Computed values

ReAsO6 (R-3)
functional: DFT-r2SCAN
remark: without LO-TO splitting
highest Γ-point phonon frequency: 982 1/cm

hexagonal SrInGa intermetallic (P-6m2)
functional: DFT-r2SCAN
calculated band gap: 0.00 eV

tetragonal BaAg₂TiS₄ (barium silver titanium sulfide) (I-42m)
functional: r²SCAN+rVV10
E_form: -1.25 eV per atom

orthorhombic CuHgSI (Pna2₁)
functional: r²SCAN+rVV10
theoretical density: 6.81 g/cm3
decomposition energy ΔE_d (compound minus competing phases): 19 meV per atom
cohesive energy E_c: 2.62 eV per atom
measured: CuHgSI (orthorhombic, low-temperature): density 6.71 g/cm³

hexagonal LiMg₂Ga intermetallic (P6₃/mmc)
functional: r²SCAN, for the best-conducting or the mean polarisation
photon energy at which the imaginary part of the interband dielectric function reaches 1 (highest-conductivity polarization or polarization average): 0.48 eV
energy ħω_pl of the lowest plasma resonance (highest-conductivity or mean polarisation): 11.79 eV

BaPb2Cl6 (P-62m)
functional: r²SCAN+rVV10
theoretical density: 5.32 g/cm3
decomposition energy ΔE_d (compound minus competing phases): 33 meV per atom
cohesive energy E_c: 3.76 eV per atom

LiMgAs (F-43m)
functional: DFT-HSE06
remark: without LO-TO splitting
highest Γ-point phonon frequency: 323 1/cm

Ga2Br3Cl (Cm)
functional: r²SCAN+rVV10
magnetic moment per atom: 0.00 μB per atom

cubic Sr₃PbS₄ (strontium lead sulfide) (Pm-3m)
functional: DFT-r2SCAN
magnetic moment per atom: 0.00 μB per atom

rhombohedral Na₄LuO₂F₃ (R-3m)
functional: DFT-r2SCAN
theoretical density: 4.70 g/cm3
decomposition energy ΔE_d (compound minus competing phases): 2 meV per atom
cohesive energy E_c: 4.69 eV per atom

orthorhombic BaIn₂Te₄ (barium indium telluride) (Ama2)
functional: r²SCAN+rVV10
effective mass of electrons: 0.43 m_0

monoclinic PtGeP (P2₁/c)
functional: DFT-r2SCAN
E_form: -0.53 eV per atom

monoclinic HgZn₃Ge₂S₈ (C2)
functional: DFT-r2SCAN
cell volume per atom: 22.2 Å³/atom

HgMoO4 (C2/c)
functional: r²SCAN+rVV10
remark: without LO-TO splitting
highest Γ-point phonon frequency: 926 1/cm

LuMgPd2 (Fm-3m)
functional: DFT-r2SCAN
E_form: -0.83 eV per atom

tetragonal CsBrCl₄ (I4/mcm)
functional: r²SCAN+rVV10 with independent particles and HSE06's gap, where absorption reaches 1 per μm
remark: by direct transitions alone, 0.22 eV above the indirect gap
optical absorption edge taken at α = 1 μm⁻¹: 3.58 eV

hexagonal MgInP₃O₉ (P-6c2), gap: HSE06, wavelength: 589, thickness: 500
functional: an independent-particle absorption spectrum (r²SCAN, shifted to HSE06's gap)
calculated blueshift of the optical absorption onset from the electronic band gap: 0.10 eV
refractive index at a wavelength of 589 nm: 1.73
refractive-index anisotropy at 589 nm: 0.064

orthorhombic Au₃TlSi (gold thallium silicide) (Amm2)
functional: DFT-r2SCAN
E_form: -0.08 eV per atom

K2Li2Th3P4 (P3m1)
functional: DFT-r2SCAN
min ω_opt(Γ): 25 1/cm
maximum phonon frequency ω_max at the Gamma point (no NAC): 439 1/cm
frequency of K vibrating in phase with its periodic images: 67 1/cm

WSi2P4 (R3m)
functional: r²SCAN+rVV10
calculated Kane parameter E_p for the transition across the lowest direct bandgap: 2.03 eV

HfGeSe (P4/nmm)
functional: r²SCAN+rVV10
cell volume per atom: 18.6 Å³/atom
measured: volume 18.61 Å³/atom (diffraction)

Mn2O3 (R-3)
functional: r²SCAN+U
cell volume per atom: 10.3 Å³/atom
measured: Mn2O3 (Ia-3): volume 10.43 Å³/atom (diffraction)

tetragonal AgAlSiTe₄ (I-4)
functional: r²SCAN+rVV10
theoretical density: 5.26 g/cm3
decomposition energy ΔE_d (compound minus competing phases): -7 meV per atom
cohesive energy E_c: 3.38 eV per atom

K2NiF4-type Rb2MgF4 (I4/mmm)
functional: DFT-r2SCAN
ε_∞ (r2SCAN): 2.07